Computed values

[PET-OMat-S+D3(BJ) (machine-learned potential)] rhombohedral MgGeN2 in R-3m, on the lattice of MgSnN2: elastic constant C44 = 69.41 GPa, Poisson's ratio (Hill average) = 0.198, longitudinal speed of sound in a polycrystal = 5.781 km/s, transverse speed of sound in a polycrystal = 3.547 km/s, elastic Debye temperature = 521.0 K
[CHGNet 0.3.0 (machine-learned potential)] tetragonal CrMoO6 in P4/mmm: elastic constant C44 = 35.65 GPa, Poisson's ratio (Hill average) = 0.291, longitudinal speed of sound in a polycrystal = 8.041 km/s, transverse speed of sound in a polycrystal = 4.363 km/s, elastic Debye temperature = 614.3 K
[SevenNet-l3i5 (machine-learned potential)] rhombohedral Ge3Si11 in R3m: elastic constant C44 = 39.52 GPa, Poisson's ratio (Hill average) = 0.284, Vickers hardness (empirical estimate) = 6.580 GPa, longitudinal speed of sound in a polycrystal = 6.985 km/s, transverse speed of sound in a polycrystal = 3.836 km/s, elastic Debye temperature = 460.7 K
[SevenNet-l3i5+D3(BJ) (machine-learned potential)] rhombohedral NaLiSbNbO6 in R3: elastic constant C44 = 90.09 GPa, Poisson's ratio (Hill average) = 0.257, longitudinal speed of sound in a polycrystal = 7.084 km/s, transverse speed of sound in a polycrystal = 4.049 km/s, elastic Debye temperature = 596.7 K
[SevenNet-l3i5 (machine-learned potential)] tetragonal Sr2SnNbO6 in P4/mmm: elastic constant C44 = 55.63 GPa, Poisson's ratio (Hill average) = 0.289, longitudinal speed of sound in a polycrystal = 6.516 km/s, transverse speed of sound in a polycrystal = 3.551 km/s, elastic Debye temperature = 490.3 K
[PET-OMat-S (machine-learned potential)] rhombohedral ordered ZnS0.2Te0.8 in R3m: elastic constant C44 = 19.01 GPa
[PET-OMat-S (machine-learned potential)] Ta2RuCu in P4mm: elastic constant C44 = 103.1 GPa, Poisson's ratio (Hill average) = 0.340, longitudinal speed of sound in a polycrystal = 4.660 km/s, transverse speed of sound in a polycrystal = 2.295 km/s, elastic Debye temperature = 307.0 K
[GFN1-xTB (tight binding)] tetragonal ordered Si0.25Ge0.75 in P-4m2: elastic constant C44 = 42.84 GPa, Poisson's ratio (Hill average) = 0.288, Vickers hardness (empirical estimate) = 5.397 GPa, longitudinal speed of sound in a polycrystal = 5.284 km/s, transverse speed of sound in a polycrystal = 2.881 km/s, elastic Debye temperature = 333.0 K
[LDA] rock-salt VN in Fm-3m: elastic constant C44 = 132.3 GPa, Poisson's ratio (Hill average) = 0.287, longitudinal speed of sound in a polycrystal = 9.692 km/s, transverse speed of sound in a polycrystal = 5.299 km/s, elastic Debye temperature = 867.5 K; vs experimental value: Debye temperature 420 K (B1, calorimetric, computed per mole of metal atoms only, low-temperature specific heat); VN (Fm-3m): Poisson's ratio 0.256 (film, VRH average of measured elastic constants); VN (cubic, Fm-3m): C44 132 GPa (epitaxial single-crystal film on MgO(001), 2.6 um thick, SAW velocity directional variation)
[GFN1-xTB (tight binding)] rhombohedral Al4NP2As in R3m: elastic constant C44 = 25.93 GPa
[MACE-MPA-0 (machine-learned potential)] rhombohedral PbSi6C7 in R3m: elastic constant C44 = 106.2 GPa, Poisson's ratio (Hill average) = 0.248, longitudinal speed of sound in a polycrystal = 8.960 km/s, transverse speed of sound in a polycrystal = 5.185 km/s, elastic Debye temperature = 755.3 K
[PET-OMat-S (machine-learned potential)] dhcp Al in P63/mmc: elastic constant C44 = 21.03 GPa
[PET-OMAD-S (machine-learned potential)] rhombohedral ordered Ta0.5Nb0.5P in R-3m: elastic constant C44 = 100.8 GPa, Poisson's ratio (Hill average) = 0.365, longitudinal speed of sound in a polycrystal = 5.438 km/s, transverse speed of sound in a polycrystal = 2.505 km/s, elastic Debye temperature = 334.4 K
[PET-MAD-S 1.6 (machine-learned potential)] GeHf2C2Sn in P3m1: elastic constant C44 = 38.38 GPa
[PBEsol] face-centered cubic Pd: elastic constant C44 = 76.61 GPa; vs experimental value: C44 72 GPa (cubic, single crystal, 298 K, adiabatic)
[PET-MAD-S 1.6 (machine-learned potential)] CuAu-ordered GaAlN2 in P-4m2: elastic constant C44 = 174.2 GPa, Poisson's ratio (Hill average) = 0.246, Vickers hardness (empirical estimate) = 18.34 GPa, longitudinal speed of sound in a polycrystal = 8.710 km/s, transverse speed of sound in a polycrystal = 5.057 km/s, elastic Debye temperature = 753.4 K
[PET-OMAD-S (machine-learned potential)] trigonal ordered In0.5Al0.5N in P3m1: elastic constant C44 = 59.25 GPa
[MACE-MPA-0 (machine-learned potential)] rhombohedral RuNiCo2 in R3m: elastic constant C44 = 107.7 GPa, Poisson's ratio (Hill average) = 0.275, longitudinal speed of sound in a polycrystal = 6.285 km/s, transverse speed of sound in a polycrystal = 3.501 km/s, elastic Debye temperature = 508.2 K
[MACE-MPA-0 (machine-learned potential)] rhombohedral Zr6NbN7 in R-3m: elastic constant C44 = 146.1 GPa, Poisson's ratio (Hill average) = 0.301, longitudinal speed of sound in a polycrystal = 7.545 km/s, transverse speed of sound in a polycrystal = 4.028 km/s, elastic Debye temperature = 584.2 K
[PET-OMat-S (machine-learned potential)] tetragonal NaGaSe2 in I-42d: elastic constant C44 = 17.20 GPa, Poisson's ratio (Hill average) = 0.342, longitudinal speed of sound in a polycrystal = 3.269 km/s, transverse speed of sound in a polycrystal = 1.601 km/s, elastic Debye temperature = 177.0 K
[MACE-MPA-0 (machine-learned potential)] rhombohedral ordered HgS0.5Te0.5 in R3m: elastic constant C44 = 11.66 GPa, Poisson's ratio (Hill average) = 0.348, longitudinal speed of sound in a polycrystal = 2.784 km/s, transverse speed of sound in a polycrystal = 1.345 km/s, elastic Debye temperature = 141.5 K
[WC] cubic NbN: elastic constant C44 = 78.23 GPa, Poisson's ratio (Hill average) = 0.322, longitudinal speed of sound in a polycrystal = 7.754 km/s, transverse speed of sound in a polycrystal = 3.974 km/s, elastic Debye temperature = 602.8 K; vs experimental value: C44 117 GPa (295 K, neutron scattering), Poisson's ratio 0.26 (sound velocity), Debye temperature 363 K (calorimetric, heat capacity); NbN (hexagonal epsilon-NbN, P63/mmc): longitudinal speed of sound 8.77 km/s (ceramic, 300 K, ultrasonic interferometry), transverse speed of sound 4.91 km/s (ceramic, 300 K, ultrasonic interferometry)
[SevenNet-0 (machine-learned potential)] Sr2HfTaO6 in P4/mmm: elastic constant C44 = 51.77 GPa, Poisson's ratio (Hill average) = 0.308, longitudinal speed of sound in a polycrystal = 5.837 km/s, transverse speed of sound in a polycrystal = 3.072 km/s, elastic Debye temperature = 425.9 K
[MACE-MPA-0 (machine-learned potential)] trigonal PdPtTe2 in P-3m1: elastic constant C44 = 13.16 GPa, Poisson's ratio (Hill average) = 0.420, longitudinal speed of sound in a polycrystal = 3.569 km/s, transverse speed of sound in a polycrystal = 1.327 km/s, elastic Debye temperature = 158.7 K
[PET-OMat-S (machine-learned potential)] tetragonal La2O3 in P-4m2: elastic constant C44 = 37.13 GPa, Poisson's ratio (Hill average) = 0.286, longitudinal speed of sound in a polycrystal = 5.146 km/s, transverse speed of sound in a polycrystal = 2.815 km/s, elastic Debye temperature = 351.0 K; vs experimental value: La2O3 (P-3m1): Debye temperature 433 K
[PBE] rocksalt ZrN: elastic constant C44 = 120.4 GPa, Poisson's ratio (Hill average) = 0.248, longitudinal speed of sound in a polycrystal = 7.935 km/s, transverse speed of sound in a polycrystal = 4.593 km/s, elastic Debye temperature = 660.5 K; vs experimental value: C44 138 GPa (rock salt), Poisson's ratio 0.25, Debye temperature 515 K (B1, calorimetric, computed per mole of metal atoms, not per mole of all atoms, low-temperature specific heat)
[MACE-MPA-0 (machine-learned potential)] CrVHfN3 in I4mm: elastic constant C44 = 61.30 GPa, Poisson's ratio (Hill average) = 0.319, longitudinal speed of sound in a polycrystal = 6.145 km/s, transverse speed of sound in a polycrystal = 3.169 km/s, elastic Debye temperature = 488.6 K
[MACE-MPA-0 (machine-learned potential)] rhombohedral ordered Sc0.4In0.2Al0.4N in R-3m: elastic constant C44 = 103.6 GPa, Poisson's ratio (Hill average) = 0.276, longitudinal speed of sound in a polycrystal = 8.360 km/s, transverse speed of sound in a polycrystal = 4.649 km/s, elastic Debye temperature = 700.7 K
[SevenNet-l3i5 (machine-learned potential)] trigonal Au2CuGe3 in P-3m1: elastic constant C44 = 11.85 GPa, Poisson's ratio (Hill average) = 0.452
[LDA] rhombohedral ordered Sn0.5Ge0.5Se0.5Te0.5 in R3m: elastic constant C44 = 38.98 GPa, Poisson's ratio (Hill average) = 0.230, longitudinal speed of sound in a polycrystal = 3.672 km/s, transverse speed of sound in a polycrystal = 2.175 km/s, elastic Debye temperature = 242.3 K
[PBEsol] wurtzite GaN in P63mc: elastic constant C44 = 89.87 GPa, Poisson's ratio (Hill average) = 0.262, Vickers hardness (empirical estimate) = 15.86 GPa, longitudinal speed of sound in a polycrystal = 7.352 km/s, transverse speed of sound in a polycrystal = 4.177 km/s, elastic Debye temperature = 611.6 K; vs experimental value: C44 105 GPa (single crystal, 300 K), Poisson's ratio 0.18 (single crystal, 298 K), microindentation hardness 12 GPa (300 K), longitudinal speed of sound 7.8 km/s (from the single-crystal elastic constants), transverse speed of sound 4.44 km/s (from the single-crystal elastic constants), Debye temperature 600 K (wurtzite)
[MACE-MPA-0 (machine-learned potential)] tetragonal HfNb2CN2 in I4mm: elastic constant C44 = 92.44 GPa, Poisson's ratio (Hill average) = 0.306, longitudinal speed of sound in a polycrystal = 6.942 km/s, transverse speed of sound in a polycrystal = 3.673 km/s, elastic Debye temperature = 543.5 K